At the PBEsol+D3 level, GaBNP (P-6m2) (+2.4% uniaxial strain along [11-20]) shows an E(ε) − E(0) of 9.100 meV atom⁻¹ and an axial stress under uniaxial loading (tensile positive) of 8.375 GPa.

According to PBE+rVV10L, ZrSSe (C2/m) has a calculated band gap E_g of 0.36 eV. In the lab, ZrSSe (alloy, P-3m1) shows a band gap of 1.32 eV (optical absorption).

According to PBE, a freestanding sheet of AgGaBr₄ has a m_e* of 0.68 m₀.

At the PBE level, PbCo₂ZrO₆ (P4/mmm) shows a calculated band gap E_g of 0.00 eV.